Calculated properties

According to r2SCAN, the Sb_Ge defect (next to 3 Ni and 3 Pt) in Pt3Ni4Ge3Si (space group P3m1, trigonal) (11.1% Sb-doped) has an a-axis lattice constant of 3.905 Å, a c-axis lattice parameter of 12.08 Å, a doped-site bond distance d_avg, averaged over the 6 nearest neighbours of 2.644 Å and a lattice volume change on a per-atom basis of 1.960 %.

According to PBE, VWCN (space group R3m) has an a-axis lattice constant of 3.037 Å, a c-axis lattice parameter of 14.91 Å, a mass density of 10.91 g/cm³, a mean distance to the closest neighbouring atom of 2.072 Å and a shortest interatomic contact of 1.982 Å.

At the r2SCAN level, N substituting for C in lonsdaleite (C) (space group P63/mmc) (1 in 72) shows an a-axis lattice constant of 2.508 Å, a c-axis lattice parameter of 4.164 Å, a doped-site bond distance d_avg, averaged over the 4 nearest neighbours of 1.596 Å and a lattice volume change on a per-atom basis of 0.248 %.

Measurements on YAl2 (Fd-3m) find a density of 3.933 g/cm³ (X-ray density). According to PBE, YAl2 (space group I41/amd) has an a-axis lattice constant of 5.568 Å, a c-axis lattice parameter of 7.871 Å, a mass density of 3.888 g/cm³, a mean distance to the closest neighbouring atom of 2.944 Å and an average nearest-neighbor distance around Y (CN = 16) of 3.300 Å.

According to r2SCAN, TaCrN2 (space group P3m1, trigonal) has an a-axis lattice constant of 3.143 Å, a c-axis lattice parameter of 5.567 Å, a mass density of 9.100 g/cm³, a mean distance to the closest neighbouring atom of 1.936 Å and an average nearest-neighbor distance around Ta (CN = 4) of 2.083 Å.

Experiment gives Ti3Al (P63/mmc) a = 5.765, c = 4.625 Å. At the r2SCAN level, α2-trititanium aluminide shows an a-axis lattice constant of 5.753 Å and a c-axis lattice parameter of 4.631 Å.

According to PBE, NaBiO2 (space group P2_1/m, monoclinic) has an a-axis lattice constant of 6.872 Å, a cell length b of 3.453 Å, a c-axis lattice parameter of 6.987 Å, a mass density of 5.739 g/cm³, a mean distance to the closest neighbouring atom of 2.205 Å and a conventional-cell β of 112.9 deg.

At the PBEsol level, Cl substituting for O (site 6 of 8) in HfZr2TiO8 (space group Pm) (1 in 16) shows an a-axis lattice constant of 6.328 Å, a cell length b of 3.962 Å, a c-axis lattice parameter of 9.351 Å, a doped-site bond distance d_avg, averaged over the 2 nearest neighbours of 2.540 Å and a lattice volume change on a per-atom basis of -1.131 %.

At the r2SCAN level, ordered PbSe0.5Te0.5 (space group Cm, monoclinic) shows an a-axis lattice constant of 23.34 Å, a cell length b of 4.496 Å, a c-axis lattice parameter of 7.784 Å, a mass density of 8.031 g/cm³, a mean distance to the closest neighbouring atom of 3.139 Å and a conventional-cell β of 109.4 deg.

In the lab, Sr2N (R-3m) shows a = 3.85 Å and a density of 3.547 g/cm³ (X-ray). At the PBE level, distrontium nitride (Sr2N) (space group R-3m, rhombohedral) shows an a-axis lattice constant of 3.850 Å, a c-axis lattice parameter of 20.94 Å, a mass density of 3.509 g/cm³, a mean distance to the closest neighbouring atom of 2.611 Å and a shortest interatomic contact of 2.611 Å.

At the PBEsol level, the F_O defect (next to 2 Al) in Pb2AlNbO6 (space group P4/mmm, tetragonal) (16.7% F-doped) shows an a-axis lattice constant of 3.977 Å, a c-axis lattice parameter of 7.790 Å, a doped-site bond distance d_avg, averaged over the 2 nearest neighbours of 1.990 Å and a lattice volume change on a per-atom basis of 1.626 %.

According to PBE, Hf2CO (space group R-3m, rhombohedral) has an a-axis lattice constant of 3.260 Å, a c-axis lattice parameter of 16.11 Å, a mass density of 12.93 g/cm³, a mean distance to the closest neighbouring atom of 2.278 Å and a shortest interatomic contact of 2.242 Å.

At the PBEsol level, Cd3SSe2 (space group P-3m1, trigonal) shows an a-axis lattice constant of 3.928 Å, a c-axis lattice parameter of 9.643 Å, a mass density of 6.793 g/cm³, a mean distance to the closest neighbouring atom of 2.768 Å and a shortest interatomic contact of 2.732 Å.

According to r2SCAN, the Pb_Bi defect (site 2 of 2) in Bi2FeAlO6 (space group R3, rhombohedral) (1 of 8 replaced) (remark: not the ground state) has an a-axis lattice constant of 5.472 Å, a c-axis lattice parameter of 13.61 Å, a doped-site bond distance d_avg, averaged over the 6 nearest neighbours of 2.556 Å and a lattice volume change on a per-atom basis of -0.600 %.

At the PBE level, ordered Cs0.5Li1.5S (space group P-3m1, trigonal) shows an a-axis lattice constant of 5.931 Å, a c-axis lattice parameter of 6.696 Å, a mass density of 1.773 g/cm³, a mean distance to the closest neighbouring atom of 2.522 Å and an average nearest-neighbor distance around Li (CN = 2) of 2.244 Å.

According to PBEsol, TiTa2 (space group P-3m1) has an a-axis lattice constant of 4.603 Å, a c-axis lattice parameter of 2.828 Å, a mass density of 13.11 g/cm³, a mean distance to the closest neighbouring atom of 2.797 Å and a shortest interatomic contact of 2.781 Å.

According to PBE, Sn substituting for P (site 5 of 5) in In7P5As2 (space group R3m) (20% Sn) has an a-axis lattice constant of 4.280 Å, a c-axis lattice parameter of 75.72 Å, a doped-site bond distance d_avg, averaged over the 4 nearest neighbours of 2.876 Å and a lattice volume change on a per-atom basis of 4.642 %.

At the PBEsol level, Sr2Ca2Sb2O (space group Imm2, orthorhombic) shows an a-axis lattice constant of 4.732 Å, a cell length b of 4.827 Å and a c-axis lattice parameter of 16.84 Å.

According to r2SCAN, Hg substituting for Al (site 1 of 2) in rhombohedral Al4C3 (space group R-3m) (1 in 16) has an a-axis lattice constant of 3.365 Å, a c-axis lattice parameter of 25.37 Å, a doped-site bond distance d_avg, averaged over the 4 nearest neighbours of 2.256 Å and a lattice volume change on a per-atom basis of 3.642 %.

At the PBEsol level, a 2D slab of stannic sulfide (SnS2) shows an a-axis lattice constant of 3.644 Å and a vertical distance between the top and bottom atoms of 2.950 Å.

According to PBEsol, the Ti_Sc defect in scandium oxysulphide (Sc2O2S) (space group P6_3/mmc, hexagonal) (8.33% Ti-doped) has an a-axis lattice constant of 3.501 Å, a c-axis lattice parameter of 12.41 Å, a doped-site bond distance d_avg, averaged over the 4 nearest neighbours of 2.046 Å and a lattice volume change on a per-atom basis of -0.847 %.

At the PBE level, the Te_Se defect in ordered Ge0.5Si0.5SSe (space group P1, triclinic) (1 of 12 replaced) shows an a-axis lattice constant of 5.770 Å, a cell length b of 6.044 Å, a c-axis lattice parameter of 6.193 Å, a doped-site bond distance d_avg, averaged over the 2 nearest neighbours of 2.546 Å and a lattice volume change on a per-atom basis of 1.367 %.

At the PBEsol level, the S_P defect (next to 4 In) in ordered In0.8Al0.2P0.6As0.4 (space group Cm, monoclinic) (1 of 9 replaced) shows an a-axis lattice constant of 7.253 Å, a cell length b of 4.180 Å, a c-axis lattice parameter of 17.10 Å, a doped-site bond distance d_avg, averaged over the 4 nearest neighbours of 2.628 Å and a lattice volume change on a per-atom basis of 1.166 %.

According to r2SCAN, the Nb_Ta defect in TaWAs2 (space group Pmm2, orthorhombic) (12.5% Nb-doped) has an a-axis lattice constant of 3.379 Å, a cell length b of 3.395 Å, a c-axis lattice parameter of 5.852 Å, a doped-site bond distance d_avg, averaged over the 6 nearest neighbours of 2.599 Å and a lattice volume change on a per-atom basis of 0.030 %.